DFT results

When AgAl [P-6m2, No. 187] (ε_biax = +2.4% in the (0001) plane) is calculated with DFT (PBEsol), the perpendicular strain ε⊥ along the (0001) normal is -1.696 %.

When Mn2CuAl [Pmmm, No. 47] is calculated with PBE+rVV10L, the near-Fermi-level density of states (DOS, window half-width ≈ 0.2 eV) is 0.793 states/eV per atom, the mean Fermi speed is 3.190 10⁵ m/s, the DOS spin polarization near EF is -35.27 % and the max. atomic spin moment ms is 2.640 μB.

When NbCo6Ge6 [P6/mmm, No. 191] is calculated with rev-vdW-DF2 (remark: doubtful: it includes the strain energy of another functional's geometry), the E_f is -0.27 eV/atom.

We ran SevenNet-l3i5 (machine-learned potential) on MgO [Pm-3n, No. 223] and found that its volume per atom is 15.0 Å³/atom. When MgO (Fm-3m) is measured, the volume is 9.28 Å³/atom (77 K, diffraction).

When In2Ga2SSe3 [P3m1, No. 156] (ε_biax = +2% in the (0001) plane) is calculated with r2SCAN+D3(BJ), the conduction-band effective mass is 0.14 m₀.

We ran r2SCAN+rVV10 on Pt2Re2SeTe7 [P3m1, No. 156] and found that its volume per atom is 25.3 Å³/atom.

We ran PET-OMAD-S (machine-learned potential) on Cr3Si-type Mo3Al (ε_biax = -2.4% in the (001) plane) and found that its strain-induced change in total energy is 29.36 meV/atom and its ⟨σ∥⟩ (tension positive) is -13.85 GPa.

We ran rVV10 on tsumoite (BiTe) (with the lattice vectors of SbTe) and found that its second-order elastic constant C44 is 42.10 GPa and its ν_VRH is 0.285.

We ran DFT (PBEsol) on Ge5Si9 [R3m] (remark: doubtful: the gap is so narrow that the bands may be inverted) and found that its conduction-band effective mass is 0.27 m₀.

When TlCdVF7 [Cmcm, No. 63] is calculated with r2SCAN meta-GGA, the max. atomic spin moment ms is 1.000 μB.

We ran DFT (PBE) on fluorite-type SnO2 [Fm-3m, No. 225] (with the lattice vectors of ZrO2) (remark: without LO-TO splitting) and found that its highest phonon wavenumber at q = 0 (without LO–TO splitting) is 520 cm⁻¹. Experiment gives unstrained SnO2 (rutile, P42/mnm) a highest zone-centre phonon of 782 cm⁻¹ (single crystal, B2g).

We ran MACE-MPA-0 (machine-learned potential) on Ga2NP [P3m1, No. 156] and found that its second-order elastic constant C44 is 31.32 GPa.

When HfZrSi2O8 [I-4m2, No. 119] ([100] axis strained uniaxially by +1.2%) is calculated with TASK, the computed band-gap energy is 5.92 eV.

We ran HSEsol on spinel MgIn2O4 and found that its computed direct band gap is 3.220 eV.

When CoFe [Cmmm, No. 65] (+2.25% uniaxial deformation along [001], cell otherwise fixed) is calculated with DFT-LDA, the magnetic moment is 2.17 μB per atom. When unstrained CoFe (phase not stated) is measured, the saturation moment per atom is 2.4 μB (293 K).

When AgTe [F-43m, No. 216] is calculated with PBE+D3(BJ), the volume per atom is 30.9 Å³/atom. In the lab, AgTe (Pnma) shows a volume of 25.74 Å³/atom (diffraction).

When La2ScNb [Pmm2, No. 25] is calculated with DFT-LDA, the E_f is 0.36 eV/atom.

When HfNb2CN2 [P3m1, No. 156] (ε_biax = -1% in the (11-20) plane) is calculated with r2SCAN meta-GGA, the perpendicular strain ε⊥ along the (11-20) normal is 0.786 %.

We ran DFT (PBE) on MnGa2Al [Fm-3m, No. 225] (remark: not the ground state) and found that its near-Fermi-level density of states (DOS, window half-width ≈ 0.2 eV) is 0.575 states/eV per atom, its mean Fermi speed is 6.291 10⁵ m/s, its DOS spin polarization near EF is -40.99 % and its max. atomic spin moment ms is 3.577 μB.

When NaMgBO3 [C2/c] is calculated with HSE06@PBE, the computed direct band gap is 5.715 eV.

We ran SCAN on SrGa2 [P6/mmm, No. 191] ([1-100] axis strained uniaxially by -3%) and found that its near-Fermi-level density of states (DOS, window half-width ≈ 0.2 eV) is 0.387 states/eV per atom, its mean Fermi speed is 6.215 10⁵ m/s and its σ (uniaxial, tension positive) is -3.808 GPa.

We ran DFT (PBEsol) on a freestanding sheet of MoS2 (biaxially strained in plane by +1.6%) and found that its ionisation energy is 5.92 eV.

When ordered Mg0.5Zn0.5O [Amm2, No. 38] is calculated with DFT (PBE), the lattice parameter a is 4.296 Å, the b lattice parameter is 4.297 Å, the cell length c is 12.88 Å, the ρ is 5.098 g/cc and the nearest-neighbor distance averaged over all atoms is 2.133 Å.

We ran DFT (PBE) on MgZnW2O8 [P2, No. 3] (ε_biax = +2% in the (001) plane) and found that its conduction-band effective mass is 1.50 m₀.

We ran RPBE on fluorite ZrO2 (pressure: 6 GPa) and found that its computed band-gap energy is 3.38 eV. Measurements on ZrO2 (cubic fluorite, Fm-3m) at ambient pressure find a band gap of 5.8 eV (indirect).

When NiSn8Sb [C222] is calculated with MACE-MPA-0 (machine-learned potential), the min. optical phonon freq. at Γ (imag. as negative) is 29.52 cm⁻¹.

When antifluorite Mg2Sn [Fm-3m, No. 225] is calculated with DFT-LDA, the min. optical phonon freq. at Γ (imag. as negative) is 196.1 cm⁻¹.

We ran PBE+D3(BJ) on beta-cristobalite-type GeO2 [I-42d, No. 122] and found that its computed band-gap energy is 3.66 eV. As measured, GeO2 (rutile, P42/mnm) has a band gap of 4.68 eV (10 K, optical absorption).

We ran DFT (PBEsol) on 3R-AgCrO2 and found that its near-Fermi-level density of states (DOS, window half-width ≈ 0.2 eV) is 0.593 states/eV per atom, its mean Fermi speed is 1.714 10⁵ m/s, its DOS spin polarization near EF is 85.08 % and its max. atomic spin moment ms is 2.256 μB.

When Zn3GeO4 [R3m, No. 160] (ε_biax = +1% in the (0001) plane) is calculated with r2SCAN+rVV10, the computed band-gap energy is 0.54 eV.

When Ta2Ru2PtCo3 [C2/m, No. 12] is calculated with WC, the near-Fermi-level density of states (DOS, window half-width ≈ 0.2 eV) is 0.956 states/eV per atom.

When B2Al2P3As [Amm2, No. 38] is calculated with HSE06@PBE, the computed direct band gap is 1.302 eV.